First-principles data

[GLLB-SC] ZnAl2O4 spinel, (001) in-plane biaxial strain of +1.5% (remark: doubtful): hole mass (harmonic mean over directions) = 1.008 m_e
[PET-OMAD-S+D3(BJ) (machine-learned potential)] monoclinic BiSbTe3 (space group Cm, no. 8): volume = 30.5 Å³/atom
[r2SCAN] monoclinic ScGaAl2N4 (space group Cm, no. 8), ε_[010] = -3%, uniaxial: hole mass (harmonic mean over directions) = 1.158 m_e, energy relative to the unstrained cell = 9.406 meV/atom, uniaxial stress, positive in tension = -8.680 GPa
[PBEsol] Ba3ZrSn2O9 (space group P4/mmm): density = 6.890 g/cm³, mean distance to the nearest neighbour = 2.234 Å, lattice constant a = 4.150 Å, lattice constant c = 12.38 Å, mean distance from the Sn site to its 6 nearest neighbours = 2.067 Å
[PBE+U] orthorhombic Eu2MgTi3O9 (space group Fmm2, no. 42): lattice constant a = 7.707 Å, lattice constant b = 23.29 Å, lattice constant c = 7.755 Å
[PBEsol] TaNbCo6 (space group P-6m2), +2.4% biaxial strain in the (0001) plane: lattice constant a = 5.231 Å, lattice constant c = 4.045 Å, density = 10.87 g/cm³, mean distance to the nearest neighbour = 2.493 Å, shortest distance from Nb to its first shell of neighbours = 2.575 Å, longest distance from Nb to its first shell of neighbours = 2.617 Å
[PBE] rock-salt ZrN (space group Fm-3m, no. 225): density of states within about 0.2 eV of the Fermi level = 0.337 states/eV per atom, mean Fermi velocity = 10.10 10⁵ m/s, shear modulus (Hill average) = 147.3 GPa, Young's modulus (Hill average) = 369.4 GPa, elastic constant C11 = 529.0 GPa, elastic constant C12 = 111.1 GPa; vs experiment: shear modulus 153 GPa (rock salt, average shear modulus), Young's modulus 500 GPa (cubic), C11 471 GPa (295 K, neutron scattering), C12 88 GPa (295 K, neutron scattering)
[MACE-MPA-0 (machine-learned potential)] monoclinic Ni2InSb (space group P21, no. 4): volume = 16.8 Å³/atom
[PBE] orthorhombic Pt3NiSi4 (space group Pmc21, no. 26), (001) in-plane biaxial strain of +0.75%: longest distance from Ni to its first shell of neighbours = 2.918 Å, strain normal to the (001) plane = -0.742 %
[PET-MAD-S 1.6 (machine-learned potential)] BaPd2CSe (space group P4mm), +2% biaxial strain in the (100) plane: volume = 20.1 Å³/atom
[PBE] rock-salt NbC (space group Fm-3m), at 4.5 GPa: density of states within about 0.2 eV of the Fermi level = 0.354 states/eV per atom, mean Fermi velocity = 8.276 10⁵ m/s, Drude plasma energy (mean over directions) = 7.679 eV, resistivity times mean free path, ρλ (mean over directions) = 6.980 10⁻¹⁶ Ω m²
[LDA] monoclinic TiTaMoSi6 (space group P2, no. 3): density of states within about 0.2 eV of the Fermi level = 0.332 states/eV per atom
[r2SCANh] cubic BaTiO3 (space group Pm-3m, no. 221), (001) in-plane biaxial strain of +1.6%: calculated smallest direct gap = 2.983 eV; vs experiment: unstrained BaTiO3 (Pm-3m): band gap 3.41 eV (thermal gap from high-temperature equilibrium conductivity (above 600 C), conductivity minimum vs PO2)
[RPBE] orthorhombic GeSiCSn (space group Pmm2, no. 25), 10 GPa: volume = 17.3 Å³/atom
[PBEsol] C15 ZrV2 (space group Fd-3m, no. 227), (001) in-plane biaxial strain of -2.4% (remark: without LO-TO splitting): highest zone-center phonon frequency = 270 cm-1
[PBE0@PBE] tetragonal Au2CdSiS4 (space group I-42m, no. 121), 4 GPa: calculated smallest direct gap = 1.815 eV